Computed values

* CuCsTeO3 (P2_1/m, No. 11): HSE calculated band gap 3.5 eV
* Sn2Br3Cl3 (R3): HSE calculated band gap 2.3 eV
* CdSr (Pm-3m, No. 221), no spin: r²SCAN calculated band gap 0.0 eV
* cubic perovskite MgAgF3: HSE calculated band gap 4.2 eV
* ordered Cs1.5Rb0.5TeO3 (P321, No. 150): HSE calculated band gap 4.7 eV
* CsPdTlP2 (Cmcm): HSE calculated band gap 1.0 eV
* CsRb2B3H12 (Imm2, No. 44): PBE0 calculated band gap 7.6 eV
* ZnMgCaN2 (P-3m1, No. 164): HSE calculated band gap 2.4 eV; vs experiment: ZnMgCaN2 (alloy, P-3m1): band gap 2.45 eV (300 K, band-to-band photoluminescence peak)
* ordered ScCr2In0.5Ga0.5 (R-3m, No. 166): HSE calculated band gap 0.9 eV
* Ta9O21(PO4) (P4/n): r²SCAN calculated band gap 3.3 eV
* BaSrTi2O6 (R3m): HSE calculated band gap 3.7 eV; vs experiment: Ba0.5Sr0.5TiO3 (alloy, Pm-3m): optical gap 3.2 eV (film, spin-coated at 8000 rpm on Si, annealed at 850 C, Tauc plot from reflectance)
* scheelite NbLaO4: HSE calculated band gap 5.8 eV; vs experiment: NbLaO4 (C2/c): optical gap 4.35 eV (from a fit that allows for excitons, at an unstated temperature, by diffuse reflectance, on a powder)
* AuRbO2 (Cmcm, No. 63): G0W0 with spin-orbit coupling calculated band gap 4.1 eV
* K3SbS4 (Fmm2, No. 42): r2SCAN+rVV10 calculated band gap 2.6 eV
* PrGaSb2 (C2221): r2SCAN+rVV10 (remark: 4f levels left out) calculated band gap 0.0 eV
* scheelite-type TcNaO4: r²SCAN calculated band gap 3.2 eV